Simulation summary

Task: estimate the r²SCAN result for rhombohedral CaHg$_{2}$Zn$_{2}$Te$_{5}$ (space group R3m).
Answer: E$_{f}$ -0.58 eV/atom

Q: What does PET-OMat-S (machine-learned potential) give for rhombohedral MgAlPSe (space group R3m)?
A: The E$_{f}$ is -0.86 eV/atom.

Q: What does rSCAN give for tetragonal Ba$_{4}$SrTe$_{5}$ (space group I4/mmm) (remark: doubtful: it includes the strain energy of another functional's geometry)?
A: The E$_{f}$ is -2.06 eV/atom.

Q: What does LAK give for orthorhombic Ta$_{2}$NbSb (space group Ama2) (remark: doubtful: it includes the strain energy of another functional's geometry)?
A: The E$_{f}$ is -0.18 eV/atom.

Q: What does LDA give for CdMnTe2 (space group Pmm2) (remark: not the ground state; doubtful: it includes the strain energy of another functional's geometry)?
A: The E$_{f}$ is 0.07 eV/atom.

Q: What does GGA-PBEsol give for tetragonal MgNbNi$_{2}$ (space group P4/mmm)?
A: The E$_{f}$ is -0.16 eV/atom.

Q: What does PBEsol+D3(BJ) give for InSbS4 (space group I-4) (remark: doubtful: it includes the strain energy of another functional's geometry)?
A: The E$_{f}$ is -0.28 eV/atom.

Task: estimate the GGA-PBEsol result for tetragonal Ti$_{3}$MoGa$_{2}$ (space group P4/mmm).
Answer: E$_{f}$ -0.43 eV/atom

Q: What does LDA give for tetragonal Cs$_{2}$GeCl$_{2}$I$_{2}$ (space group I4/mmm) (remark: doubtful: it includes the strain energy of another functional's geometry)?
A: The E$_{f}$ is -1.53 eV/atom.

Q: What does WC give for Cu3Se2 (space group R32)?
A: The E$_{f}$ is -0.02 eV/atom.
As measured, Cu3Se2 (P-421m) has a formation enthalpy of -98.9 kJ/mol (powder, 298.15 K, calorimetry).

Q: What does PET-OMAD-S+D3(BJ) (machine-learned potential) give for rhombohedral HfTeH$_{2}$ (space group R$\bar{3}$m)?
A: The E$_{f}$ is -0.61 eV/atom.

Q: What does WC give for rhombohedral BiCrO$_{3}$ (space group R$\bar{3}$c) (remark: not the ground state)?
A: The E$_{f}$ is -1.64 eV/atom.

Task: estimate the PET-OMAD-S (machine-learned potential) result for rhombohedral Ir$_{4}$As$_{4}$TeSe$_{3}$ (space group R3).
Answer: E$_{f}$ -0.48 eV/atom

Task: estimate the r²SCAN result for YMn2Pb2 (space group I4/mmm) (remark: not the ground state).
Answer: E$_{f}$ -0.13 eV/atom

Task: estimate the BEEF-vdW result for monoclinic AuCd$_{2}$InSe$_{4}$ (space group Cm).
Answer: E$_{f}$ -0.44 eV/atom

Q: What does r²SCAN give for Mg3AuN (space group Pm-3m)?
A: The E$_{f}$ is -0.66 eV/atom.

Q: What does MACE-MPA-0 (machine-learned potential) give for monoclinic Pb$_{4}$Sn$_{2}$S$_{3}$Se$_{3}$ (space group C2/m)?
A: The E$_{f}$ is -0.51 eV/atom.

Task: estimate the SCAN result for tetragonal ZnInAlTe$_{4}$ (space group I$\bar{4}$) (remark: doubtful: it includes the strain energy of another functional's geometry).
Answer: E$_{f}$ -0.47 eV/atom

Task: estimate the PET-OMAD-S (machine-learned potential) result for tetragonal Pd$_{5}$Ge$_{2}$Si$_{3}$ (space group P4/mmm).
Answer: E$_{f}$ -0.37 eV/atom

Q: What does r²SCAN give for hexagonal YNiAl (space group P$\bar{6}$2m)?
A: The E$_{f}$ is -0.60 eV/atom.

Q: What does PET-OMat-S (machine-learned potential) give for tetragonal LaRuZnB$_{2}$ (space group I$\bar{4}$m2)?
A: The E$_{f}$ is -0.14 eV/atom.

Q: What does SevenNet-0 (machine-learned potential) give for rhombohedral Ti$_{3}$WC$_{4}$ (space group R$\bar{3}$m)?
A: The E$_{f}$ is -0.73 eV/atom.

Q: What does rVV10 give for trigonal TiSnPtSe$_{6}$ (space group P312) (remark: doubtful: it relaxed to a cell whose proportions differ from the given one's by over 8%)?
A: The E$_{f}$ is -0.51 eV/atom.

Q: What does GGA-PBEsol give for orthorhombic TaMo$_{3}$ (space group Cmcm)?
A: The E$_{f}$ is -0.12 eV/atom.